Calculated properties

CuAlTe2 (I-42d)
functional: PBEsol
theoretical band gap: 1.14 eV
experiment: band gap = 2.06 eV (approximate)

orthorhombic PbTiO3 (lead titanate) (Amm2)
functional: PBE
longest distance from Ti to its first shell of neighbours: 1.983 Å

tetragonal TaTi2W4Al (P4/mmm)
functional: MACE-MPA-0 (machine-learned potential)
remark: without LO-TO splitting
highest zone-center phonon: 289 cm-1

orthorhombic SiGe (Imm2)
functional: PBEsol
lattice constant a: 3.922 Å
lattice constant b: 3.924 Å
lattice constant c: 27.62 Å
density: 3.934 g/cm³
mean distance to the nearest neighbour: 2.391 Å
shortest distance from Si to its first shell of neighbours: 2.366 Å

cubic Ca2RuH6 (Fm-3m)
functional: HSE06
theoretical smallest direct gap: 3.987 eV

tetragonal TiTaRuCo (P4mm)
functional: r2SCAN
lattice constant a: 3.075 Å
lattice constant c: 6.171 Å
density: 11.06 g/cm³
mean distance to the nearest neighbour: 2.645 Å

tetragonal Fe2Ge3 (P-4c2)
functional: r2SCAN
density: 8.187 g/cm³
mean distance to the nearest neighbour: 2.305 Å
lattice constant a: 5.485 Å
lattice constant c: 8.887 Å
mean distance from the Fe site to its first shell of neighbours: 2.409 Å
experiment: a = 5.585, c = 8.94 Å

antiperovskite Mn3GaC, using the Mn3AlC cell parameters
functional: LDA
magnetic moment: 0.83 μB/atom
experiment: unstrained Mn3GaC (Pm-3m): saturation moment per atom = 0.6622 μB (powder, in a saturating field, 4.2 K, high-field magnetisation)

rhombohedral Zr2Nb2WC5 (R-3m)
functional: PBE
lattice constant a: 3.218 Å
lattice constant c: 39.28 Å
density: 8.659 g/cm³
mean distance to the nearest neighbour: 2.255 Å

hexagonal ZnSe (zinc selenide) (P6_3/mmc)
functional: LDA
volume: 17.9 Å³/atom
experiment: ZnSe (F-43m): volume = 22.55 Å³/atom (diffraction)

Hf2Zr3O10 (I4/mmm), -1.5% biaxial strain in the (001) plane
functional: MACE-MPA-0 (machine-learned potential)
energy relative to the unstrained cell: 9.647 meV/atom
mean in-plane stress, positive in tension: -9.417 GPa

hexagonal Ge2Sb2Te5 (P-3m1), -0.5% uniaxial strain along [1-100]
functional: rev-vdW-DF2
energy relative to the unstrained cell: 0.152 meV/atom
uniaxial stress, positive in tension: -0.314 GPa

trigonal Al2BP3 (P3m1)
functional: TPSS
hole mass (harmonic mean over directions): 0.422 m_e

rhombohedral MgGeO3 (magnesium metagermanate) (R32), +0.8% isotropic strain within the (11-20) plane
functional: PBE
energy relative to the unstrained cell: 1.154 meV/atom
mean in-plane stress, positive in tension: 2.593 GPa

CuZnSn2O6 (R3)
functional: PBEsol
volume: 11.3 Å³/atom

monoclinic Ta3VS10 (Pm), under 5 GPa
functional: PBE
density of states within about 0.4 eV of the Fermi level: 0.327 states/eV per atom

rhombohedral InGaPSb (R3m), uniaxially strained by +2.25% along [0001]
functional: PBEsol
lattice constant a: 4.186 Å
lattice constant c: 21.60 Å
density: 5.126 g/cm³
mean distance to the nearest neighbour: 2.564 Å
shortest distance from In to its first shell of neighbours: 2.556 Å
longest distance from In to its first shell of neighbours: 2.739 Å

tetragonal Hf2ZrTiO8 (I-4), +2.4% isotropic strain within the (100) plane
functional: PBE
remark: doubtful
hole mass (harmonic mean over directions): 2.044 m_e

monoclinic GeSi5N8 (Pm), -3.6% (001) biaxial strain, out-of-plane dimension fixed
functional: vdW-DF-cx
electron effective mass: 0.76 m_e

wurtzite cadmium telluride
functional: PBE+D3
elastic constant C13: 26.87 GPa
elastic constant C33: 65.56 GPa
elastic constant C44: 10.13 GPa
Poisson's ratio (Hill average): 0.360
longitudinal speed of sound in a polycrystal: 3.107 km/s
transverse speed of sound in a polycrystal: 1.454 km/s
experiment: CdTe (F-43m): Poisson's ratio = 0.4; CdTe (zincblende, F-43m): longitudinal speed of sound = 3.35 km/s, transverse speed of sound = 1.7 km/s (300 K)

rhombohedral CoNi2Cu2 (R3m), +1% (0001) biaxial strain, out-of-plane dimension fixed
functional: PBE
theoretical band gap: 0.00 eV

trigonal Ga2AlBN4 (P3m1), under 2 GPa
functional: PBEsol
volume: 9.7 Å³/atom

hexagonal NbCrSi (P-62m), uniaxially strained by +1.6% along [11-20]
functional: PET-OMat-S (machine-learned potential)
volume: 14.3 Å³/atom

cubic Al3S4 (Fd-3m)
functional: LAK
theoretical band gap: 0.00 eV